Calculated properties

At the HSE06@PBE level, SiGe3O8 (space group P3m1, no. 156) shows a calculated direct gap E_g,dir of 4.761 eV.
At the MACE-MPA-0 (machine-learned potential) level, rutile VO2 (space group P42/mnm) (-1.2% uniaxial strain along [001]) shows an E_strain of 0.968 meV/atom and a uniaxial stress σ (positive in tension) of -2.377 GPa.
According to MACE-MPA-0 (machine-learned potential), ScHfCu2 (space group P4/mmm) (+1% uniaxial strain along [100]) (remark: without LO-TO splitting) has a highest-frequency Γ mode without LO–TO splitting of 162 cm^-1.
At the PBEsol level, SiGe (space group P21/m) (+2% biaxial strain in the (001) plane, other dimensions held) (remark: without LO-TO splitting) shows a highest-frequency Γ mode without LO–TO splitting of 466 cm^-1. As measured, Si0.5Ge0.5 (diamond-type random alloy, Fd-3m) has a highest zone-centre phonon of 490 cm⁻¹ (film, 300 K, Raman scattering).
According to r2SCAN, Mg6SeSTe4 (space group C222, no. 21) has a crystal density of 3.508 g/cm^3, an average distance from each atom to its closest neighbor of 2.649 Å, a cell parameter a of 6.260 Å, a b-axis lattice constant of 18.54 Å, a c lattice constant of 6.259 Å and a mean Mg-site bond distance (CN = 4) of 2.703 Å.
At the PBE+D3(BJ) level, MoW3Se8 (space group P-6m2, no. 187) ((0001) biaxial strain, ε = +0.5%) shows a cell parameter a of 3.296 Å, a c lattice constant of 25.50 Å, a crystal density of 8.853 g/cm^3, an average distance from each atom to its closest neighbor of 2.537 Å, a distance from selenium to the closest atom in its first coordination shell of 2.531 Å and a longest Se bond length in the first coordination shell of 2.539 Å.
At the SevenNet-0 (machine-learned potential) level, HfTiW2Si4 (space group Pmm2) shows a bulk elastic modulus of 196 GPa.
At the PBEsol level, IrPtGe2 (space group Pmc21, no. 26) shows a volume per atom of 16 Å3/atom.
According to r2SCAN, PbSnCl4 (space group P2/m, no. 10) has an electron band mass of 0.55 m₀.
According to r2SCAN, HfPtS2Se2 (space group P3m1) has a calculated bandgap of 0.5 eV.
At the PBE level, Li2AsTaO6 (space group R3, no. 146) shows a crystal density of 5.634 g/cm^3, an average distance from each atom to its closest neighbor of 1.926 Å, a cell parameter a of 5.106 Å, a c lattice constant of 14.32 Å and a mean As-site bond distance (CN = 6) of 1.881 Å.
According to r2SCAN, Co6MoAl (space group P-6m2, no. 187) ((11-20) biaxial strain, ε = +1.6%) (remark: doubtful) has a magnetization M of 0.8 μ_B/atom.